First-principles data

tetragonal Fe2CuInS4 (I-42m, tetragonal)
functional: DFT (PBEsol)
density: 4.601 g/cm³
mean distance to the nearest neighbour: 2.276 Å
lattice constant a: 5.331 Å
lattice constant c: 10.62 Å
mean distance from the S site to its 4 nearest neighbours: 2.311 Å

monoclinic ZrSeTe (P2_1/m, monoclinic)
functional: DFT-LDA
density of states within about 0.2 eV of the Fermi level: 0.188 states/eV per atom

monoclinic AlScAg2O4 (P2/m, monoclinic)
functional: hybrid DFT (HSE06)
volume: 12 Å³ per atom

trigonal TiCdSeO6 (P-31c, trigonal)
functional: PET-MAD-S 1.6 (machine-learned potential)
shear modulus (Hill average): 52.57 GPa
Young's modulus (Hill average): 139.7 GPa
elastic constant C11: 288.3 GPa
elastic constant C12: 149.4 GPa
elastic constant C13: 77.78 GPa
elastic constant C33: 146.0 GPa

trigonal K2PtF6 (potassium hexafluoroplatinate) (P-3m1, trigonal)
functional: DFT (PBEsol)
formation energy: -2.2 eV per atom
experimental value: formation enthalpy -2055 kJ/mol (at 298 K, by solution calorimetry)

orthorhombic Al3Rh5 (Cmmm, orthorhombic), (010) biaxial strain, ε = +2%
functional: DFT (r2SCAN)
density of states within about 0.2 eV of the Fermi level: 0.565 states/eV per atom
energy relative to the unstrained cell: 11.59 meV/atom
mean in-plane stress, positive in tension: 6.442 GPa

orthorhombic BiCN2F (Cmcm, orthorhombic)
functional: DFT (r2SCAN)
remark: without LO-TO splitting
highest zone-center phonon frequency: 2047 cm⁻¹

rhombohedral CoTaSi (R-3m, rhombohedral)
functional: DFT (PBEsol)
formation energy: -0.2 eV per atom

Ta4Pd (Fmmm)
functional: EAM (force field)
remark: doubtful: it relaxed to a cell whose proportions differ from the given one's by over 8%
volume: 18 Å³ per atom

trigonal MgSb2O6 (magnesium antimonate) (P-31m, trigonal)
functional: MACE-MPA-0 (machine-learned potential)
volume: 12 Å³ per atom
experimental value: MgSb2O6 (P42/mnm): volume 10.97 Å³/atom (diffraction)

monoclinic SnH2F2 (C2/c, monoclinic), pressurized to 1 GPa
functional: r2SCAN+D3(BJ)
remark: doubtful
hole mass (harmonic mean over directions): 0.882 m_e

orthorhombic MoV2O8 (Cmm2, orthorhombic), +0.75% [100] uniaxial strain
functional: GW (G0W0 from r2SCAN)
calculated band gap: 2.0 eV

C14H10N4O4 (P-1), at 0.5 GPa
functional: r2SCAN+D3(BJ)-ATM
calculated band gap: 2.8 eV

tetragonal Ni2PtCoSi4 (I4mm, tetragonal), +2.4% biaxial strain parallel to (001), zero out-of-plane strain
functional: hybrid DFT (HSE06)
calculated band gap: 0.0 eV

W3Zn3O8 (R-3m)
functional: DFT-LDA
remark: doubtful: it includes the strain energy of another functional's geometry
formation energy: -1.9 eV per atom

tetragonal SeO3 (selenium(VI) oxide) (P-42_1c, tetragonal), pressurized to 4 GPa
functional: LAK
mean electron effective mass: 0.53 electron masses